First-principles data

When Nb3V2Cr (space group Cmmm) is calculated with HSE06, the mean atomic volume is 15 Å^3/atom. When Cu2Si (space group Fm-3m) is calculated with PBEsol, the mean atomic volume is 14 Å^3/atom. When AuBO2 (space group Cc) is calculated with r²SCAN (remark: doubtful: two programs disagree under PBEsol), the mean atomic volume is 14 Å^3/atom. When Ta5Rh (space group P4/mmm) (biaxially strained by -2% in the (001) plane) is calculated with r²SCAN, the mean atomic volume is 17 Å^3/atom. When ScAgZn2 (space group Fm-3m) is calculated with r²SCAN, the mean atomic volume is 16 Å^3/atom. When YNbS4 (space group C2/c) is calculated with MACE-MPA-0 (machine-learned potential), the mean atomic volume is 22 Å^3/atom. When Mg2InN (space group P63/mmc) is calculated with LDA, the mean atomic volume is 17 Å^3/atom. We ran WC on AlZn (space group Cm) and found that its mean atomic volume is 15 Å^3/atom. We ran PBEsol on Zr2AlO (space group P63/mmc) and found that its mean atomic volume is 16 Å^3/atom. We ran r²SCAN on NbTiRuC (space group P-6m2) and found that its mean atomic volume is 13 Å^3/atom. We ran LDA on RbSrCO3F (space group P-6m2) and found that its mean atomic volume is 15 Å^3/atom. In the lab, it shows a volume of 16.65 Å³/atom (293 K, diffraction). We ran r2SCAN+D4 on Ca2MgO3 (space group Immm) and found that its mean atomic volume is 12 Å^3/atom. We ran PBEsol on ordered Cd0.5Hg0.5S0.75Te0.25 (space group Pm) and found that its mean atomic volume is 27 Å^3/atom. When Zn3Ga3SbAs2S3 (space group Cm) is calculated with r²SCAN, the mean atomic volume is 22 Å^3/atom. We ran CHGNet 0.3.0 (machine-learned potential) on CaCu5-type SrPt5 (biaxially strained by +2.4% in the (10-10) plane) and found that its mean atomic volume is 20 Å^3/atom. Measurements on unstrained SrPt5 (P6/mmm) find a volume of 18.35 Å³/atom (diffraction). We ran PBEsol on KErPo2 (space group P63/mmc) and found that its mean atomic volume is 37 Å^3/atom. We ran PBEsol on Ta3AlC2 MAX phase and found that its mean atomic volume is 13 Å^3/atom. When it is measured, the volume is 13.18 Å³/atom (293 K, diffraction). We ran r²SCAN on TiAuAl (space group P-6m2) and found that its mean atomic volume is 17 Å^3/atom. When SrTiF6 (space group R-3m) (biaxially strained by -1.5% in the (0001) plane) is calculated with r²SCAN, the mean atomic volume is 13 Å^3/atom. We ran PBEsol on Zn7S2Se3Te2 (space group R3m) and found that its mean atomic volume is 23 Å^3/atom. We ran r²SCAN on Al2BAs3 (space group P3m1) (biaxially strained by +3% in the (0001) plane) and found that its mean atomic volume is 21 Å^3/atom. When PdSi (space group Pm-3m) is calculated with HSE06, the mean atomic volume is 14 Å^3/atom. Measurements on PdSi (Pnma) find a volume of 14.65 Å³/atom (diffraction). We ran r²SCAN on ordered Zn0.5Hg0.5Sn0.5Ge0.5P2 (space group I-4) and found that its mean atomic volume is 22 Å^3/atom. We ran LAK on SrSnO3 (space group R-3c) and found that its mean atomic volume is 13 Å^3/atom. In experiments on SrSnO3 (Pnma), the volume is 13.07 Å³/atom (diffraction). When TiMo5 (space group Cmmm) is calculated with PBEsol, the mean atomic volume is 15 Å^3/atom. We ran HSE06 on ordered BaZn2CdAl0.5Ga0.5 (space group Amm2) and found that its mean atomic volume is 24 Å^3/atom. We ran r²SCAN on ordered Ga2Te0.5Se2.5 (space group P1) and found that its mean atomic volume is 26 Å^3/atom. When Ga5AlN6 (space group C222) is calculated with PBEsol, the mean atomic volume is 11 Å^3/atom. We ran rev-vdW-DF2 on fluorite-type SrCl2 (space group Fm-3m) and found that its mean atomic volume is 29 Å^3/atom. Experimentally, SrCl2 (Fm-3m) has a volume of 28.23 Å³/atom (diffraction). When PbSnTe2 (space group R3m) (uniaxial strain ε = +1.2% along [1-100]) is calculated with PBEsol, the mean atomic volume is 33 Å^3/atom. When Ta10PdPt (space group C2/m) is calculated with PBEsol, the mean atomic volume is 17 Å^3/atom. We ran PBEsol on CsRb3Au2HCl (space group Pm) and found that its mean atomic volume is 37 Å^3/atom.